Q: What does r²SCAN give for YRe4Si2 (space group P42/mnm)?
A: The DOS near EF (about ±0.4 eV) is 0.443 states/eV per atom.

Q: What does GGA-PBEsol give for Au substituting for Pd (site 1 of 2) in MgPd2Cu (space group I4/mmm) (1 in 16)?
A: The ΔE_sub is 0.18 eV.

Q: What does GGA-PBEsol give for the (100) surface of HfTi2Si2 (space group P4/mbm) (3.4 Å film)?
A: The surface energy is 2.66 J m⁻².

Task: estimate the r²SCAN result for the (11-20) surface of Li2CaAg2As2 (space group R-3m) (11.0 Å film).
Answer: surface energy 0.83 J m⁻²

Q: What does r²SCAN give for Sc2Pd2Sn (space group R-3m)?
A: The a is 4.619 Å and the c lattice constant is 14.87 Å.

Q: What does TPSS give for CsRbMg2P2 (space group P4mm) (remark: doubtful: it includes the strain energy of another functional's geometry)?
A: The energy relative to the composition-weighted average of CsMgP and RbMgP in their P4/nmm forms is 3.255 meV per atom.

When BaGe2 (orthorhombic, Pnma) is measured, the band gap is 1.0 eV.
Q: What does HSE06 give for BaGe2 (space group P6/mmm)?
A: The calculated bandgap is 0.00 eV.

Q: What does r²SCAN+D4 give for a neutral missing I atom (site 3 of 3) in ordered Rb0.8K0.2I (space group Immm) (30-atom supercell, referenced to the pure elements) (remark: doubtful: it includes the strain energy of another functional's geometry)?
A: The ΔEf is 4.15 eV.

Q: What does HSE12 give for the (100) face of TiAgIn (space group C2/m) (21.4 Å slab)?
A: The calculated bandgap is 0.00 eV.

Measurements on undoped AgAlO2 (orthorhombic β, Pna21) find a band gap of 2.95 eV.
Task: estimate the HSE06 result for a S dopant on an O site in 2H delafossite AgAlO2 (6.25% S doping).
Answer: calculated largest eigenvalue gap in the neighborhood of the Fermi level 2.797 eV and calculated electronic gap between occupied and empty levels 2.797 eV

Q: What does GGA-PBEsol give for the (10-10) face of CsKNaP (space group P-3m1) (4.5 Å slab) (remark: doubtful: the gap is so narrow that the bands may be crossed or inverted)?
A: The calculated minimum vertical band gap is 0.153 eV.

Task: estimate the HSE06 result for the (10-10) face of Sc3Pd2Ni (space group P-3m1) (11.8 Å slab).
Answer: calculated bandgap 0.00 eV

Q: What does LDA give for the (110) face of Zn3Al (space group P4/mmm) (9.8 Å slab)?
A: The DOS near EF (about ±0.2 eV) is 0.431 states/eV per atom.

Q: What does r²SCAN give for a Lu dopant on a Sc site (6-fold site) in Sc5InAl2 (space group I4/mcm) (on 1 of 20 sublattice sites)?
A: The a is 7.623 Å, the c lattice constant is 12.29 Å, the ⟨dNN⟩ (dopant site, 6-fold coordination) is 3.041 Å and the change in average atomic volume is 0.751 %.

Q: What does HSE06 give for the (10-10) face of LiLaAg2P2 (space group P-3m1) (7.4 Å slab) (remark: doubtful: it includes the strain energy of another functional's geometry)?
A: The surface energy is 1.16 J m⁻².

Q: What does vdW-DF-C09 give for the (001) face of RhAg8 (space group I4/mmm) (8.1 Å slab) (remark: doubtful: it includes the strain energy of another functional's geometry)?
A: The surface energy is 1.55 J m⁻².

Q: What does optB86b-vdW give for the (110) face of ordered AgTe0.5S0.5 (space group Cmc21) (4.1 Å slab)?
A: The EA is 3.94 eV.

Task: estimate the r²SCAN result for Ni2H (space group P-3m1).
Answer: magnetization M 0.24 μ_B/atom

Q: What does HSE06 give for AgCuAlInTe4 (space group I-4)?
A: The energy relative to the composition-weighted average of AgCuAl2Te4 and AgCuIn2Te4 in their I-42m forms is -2.715 meV per atom.

In experiments on Al0.8In0.2N (alloy, P63mc), the band gap is 4.44 eV (film, in the basal plane, 300 K, spectroscopic ellipsometry).
Task: estimate the DD-RSH-CAM result for a neutral N vacancy (next to 2 Al and 2 In) in InAl4N5 (space group Imm2) (50-atom cell).
Answer: calculated largest eigenvalue gap in the neighborhood of the Fermi level 2.489 eV, calculated electronic gap between occupied and empty levels 1.673 eV, total spin moment per cell 1 μB and maximum local spin moment 0.047 μB

Task: estimate the WC result for the (110) face of CoCu3Al4 (space group P4/mmm) (4.1 Å slab).
Answer: magnetization M 0.09 μ_B/atom

Task: estimate the rVV10 result for a neutral missing Al atom in GaAlS3 (space group Cmc21) (30 atoms per supercell) (remark: doubtful: the moment doesn't fit the electron count, so bands are partly filled on this k-mesh).
Answer: total spin moment per cell 2.188 μB and maximum local spin moment 0.352 μB

Q: What does BEEF-vdW give for a thin (001)-oriented layer of HfNb2Ge (thickness: approx. 8 Å, indexing: ordered cell, substitution: V for outermost Nb)?
A: The E_vac − EF is 4.29 eV.

Task: estimate the r²SCAN result for a Zn dopant on a Cu site (next to 6 Cu, 3 Mg and 3 Sr) in SrMg3Cu8 (space group P3m1) (on 1 of 24 sublattice sites).
Answer: a 5.042 Å, c lattice constant 8.386 Å, ⟨dNN⟩ (dopant site, 12-fold coordination) 2.828 Å and change in average atomic volume 0.485 %

Task: estimate the HSE06 result for the (110) face of Cs2NaTiCl6 (space group Fm-3m) (7.3 Å slab).
Answer: calculated bandgap 2.77 eV

Task: estimate the r²SCAN result for the (10-10) surface of Zr6SiSb2 (space group P-62m) (6.5 Å film).
Answer: surface energy 1.54 J m⁻²

Task: estimate the r²SCAN result for a Pb dopant on an As site (site 2 of 2) in TaNb3As2P2 (space group C2) (on 1 of 8 sublattice sites).
Answer: a 4.835 Å, lattice parameter b 11.66 Å, c lattice constant 4.832 Å, ⟨dNN⟩ (dopant site, 6-fold coordination) 2.744 Å and change in average atomic volume 1.825 %

Q: What does vdW-DF2 give for the (100) surface of CoAg2Al2 (space group I4mm) (11.8 Å film)?
A: The DOS near EF (about ±0.2 eV) is 0.487 states/eV per atom, the spin polarisation near the Fermi level is -5.93 % and the maximum local spin moment is 1.300 μB.

Task: estimate the r²SCAN result for an Au dopant on a Ru site (next to 7 Al, 6 Ru and 1 Ta) in TaRu6Al5 (space group C2/m) (on 1 of 18 sublattice sites).
Answer: DOS near EF (about ±0.4 eV) 0.514 states/eV per atom

Q: What does GGA-PBEsol give for a K dopant on a Rb site in RbGaCr2O8 (space group C2/m) (on 1 of 4 sublattice sites)?
A: The ΔE_sub is 0.10 eV.

Q: What does revTPSS give for Cs2KMoBr4Cl2 (space group I4/mmm) (remark: doubtful)?
A: The hole effective mass (harmonic mean over directions) is 3.066 m_e.

Q: What does HSE06 give for a Ge dopant on a Ga site (6-fold site) in Ni6Ga8Al (space group R-3) (on 1 of 16 sublattice sites)?
A: The DOS near EF (about ±0.4 eV) is 0.216 states/eV per atom.